DFT results

DFT (r2SCAN) gives the (10-1) surface of Sc5O7 (scandium oxide) (No. 12) a work function Φ of 2.24 eV.
r2SCAN+rVV10 predicts that NbPdTe5 (niobium palladium telluride) (No. 63) has an energy barrier for interlayer sliding of 3.28 meV/Å^2 and an interlayer sliding barrier (at the harder gap if there are two) of 3.28 meV/Å^2.
r2SCAN+rVV10 predicts that Vac_I^{0} in SrInI3 (strontium indium iodide) (No. 63) (I-rich conditions) has a formation enthalpy of 3.12 eV.
DFT (r2SCAN) predicts that Vac_S^{0} in CuInSiS4 (No. 82) has a change in net magnetic moment per vacancy of 0.00 Bohr magnetons.
QSGW with the vertex gives ZrTaN3 (Pnma) a bandgap E_g (QSGW + vertex) of 0.71 eV and a minimum vertical gap E_g,dir at the vertex-corrected QSGW level of 0.71 eV.
DFT (r2SCAN) gives Gd2Co2GaC (gadolinium cobalt gallium carbide) (No. 71) a crystal density of 8.26 g cm⁻³, a formation energy ΔE_cp relative to the most competing phases of 13 meV per atom, a cohesive energy per atom of 5.03 eV atom⁻¹ and a density of states at the Fermi energy of 0.49 per eV per atom.
r2SCAN+U gives Mg7FeSi4O16 (No. 2) (remark: the magnetic order is undecided) a largest site-resolved magnetic moment of 3.48 Bohr magnetons, a magnetic polarization J of 0.16 T and an energy of the lowest non-ferromagnetic order relative to the ferromagnetic state of -1 meV per magnetic atom.
hybrid DFT (HSE06) predicts that SiO2 (Fd-3m) has a mean atomic volume of 16.9 Å^3/atom. When SiO2 (Fd-3m) is measured, the volume is 15.04 Å³/atom (diffraction).
DFT (r2SCAN) predicts that La3Zn2 (I4/mmm) (remark: the magnetic order is undecided) has a largest site-resolved magnetic moment of 0.18 Bohr magnetons, a magnetic polarization J of 0.04 T, a magnitude of the spin polarization at the Fermi level of 17 % and an energy of the lowest non-ferromagnetic order relative to the ferromagnetic state of 3 meV per magnetic atom.
DFT (r2SCAN) gives the (310) surface of tetragonal Mn2B (I4/mcm) a work function Φ of 4.23 eV.
DFT (r2SCAN) gives ZrRh (Pnma) a modulus of rigidity of 51 GPa and a Young's modulus (Y) of 138 GPa.
DFT (r2SCAN) predicts that intermetallic Ni7Cu3 (No. 166) has a compression modulus of 199 GPa.
DD-r2SCANH with spin-orbit coupling gives AgCdAlTe3 (silver cadmium aluminum telluride) (No. 8) a DD-r²SCANH E_g(min. direct) − E_g(fundamental) of 0.00 eV.
HSE06+D3 predicts that Hg3TeSe2 (Cc) has a calculated E_gap of 0.00 eV.
DFT (r2SCAN) gives β-NbPd3(021) surface a work function Φ of 4.56 eV.
DFT (r2SCAN) predicts that the (011) surface of SrCaMgP2 (strontium calcium magnesium phosphide) (No. 36) (remark: may be polar) has a surface energy σ of 0.84 J m-2.
r2SCAN, against HSE06's band edges gives K_Ba in Ba3Mo2O9 (barium molybdenum oxide) (No. 167) an E_C − E_D of 3.38 eV, a defect acceptor level above the valence band edge of 0.95 eV and an energy separation between the deepest defect level and the nearest band edge of 0.95 eV.
DFT (r2SCAN) predicts that the (101) surface of HfTaAl6 (P4/mmm) has a work function Φ of 4.32 eV.
r2SCAN, against HSE06's band edges predicts that Al_i in Ga4SnO8 (gallium tin oxide) (No. 12) has an energy separation between the deepest defect level and the nearest band edge of 1.98 eV.
hybrid DFT (HSE06) gives RaIn2P2 (P63/mmc) a mean atomic volume of 28.9 Å^3/atom.
DFT (r2SCAN) gives Mg16PS15(131) surface (No. 42) a surface energy σ of 0.79 J m-2.
DFT (r2SCAN) predicts that Na5BrCl4 (No. 166) has a modulus of rigidity of 16 GPa and a Young's modulus (Y) of 41 GPa.
optB86b-vdW predicts that silicon(II) sulfide (SiS) (No. 36) has a crystal density of 2.26 g cm⁻³ and a formation energy ΔE_cp relative to the most competing phases of 63 meV per atom. Experimentally, SiS (phase not stated) has a density of 1.85 g/cm³.
r2SCAN+rVV10 gives AlGePo (No. 166) a modulus of rigidity of 19 GPa and a Young's modulus (Y) of 48 GPa.
DFT (r2SCAN) gives Li3Ga2 (R-3m) a compression modulus of 42 GPa.
DFT (r2SCAN) predicts that the (0001) surface of magnesium zirconium trioxide (MgZrO3) (No. 148) (on: cation) has an adsorption energy E_ads of H2O on a surface metal or metalloid cation of -0.97 eV, an adsorption energy E_ads of NH3 on a surface metal or metalloid cation of -1.05 eV and an adsorption energy difference (H2O minus NH3) at a metal or metalloid cation site of 0.08 eV.
hybrid DFT (HSE06) gives TlPaO3 (Pm-3m) a mean atomic volume of 16.6 Å^3/atom.
a search for surface states (r2SCAN) predicts that In2GeSe4 (No. 12) has a calculated intrusion of empty surface bands into the bulk gap of 0.00 eV, a calculated extension of filled surface states into the gap from the valence band edge of 0.00 eV and a calculated total in-gap energy width of surface states of 0.00 eV.
DFT (r2SCAN) gives intermetallic Y4Pt3Ga (No. 25) an E_form of -1.19 eV atom⁻¹.
DFT (r2SCAN) predicts that half-Heusler hafnium nickel stannide has a crystal density of 10.57 g cm⁻³, a formation energy ΔE_cp relative to the most competing phases of -197 meV per atom and a cohesive energy per atom of 5.45 eV atom⁻¹. In the lab, it shows a density of 10.5 g/cm³ (AgAsMg type, powder, X-ray density).
r2SCAN+rVV10 predicts that Y3SbTe2 (No. 71) has an elongation of the Wulff shape of 1, an ECS flatness of 1.021, an average surface energy γ_avg of the Wulff particle of 0.64 J m-2, a formation energy E_f of 5 nm NPs of -1.369 eV atom⁻¹ and a sphericity of the equilibrium crystal shape of 0.82.
DFT (r2SCAN) gives intermetallic Hf5Ga3(10-10) surface (No. 193) a surface energy σ of 2.09 J m-2.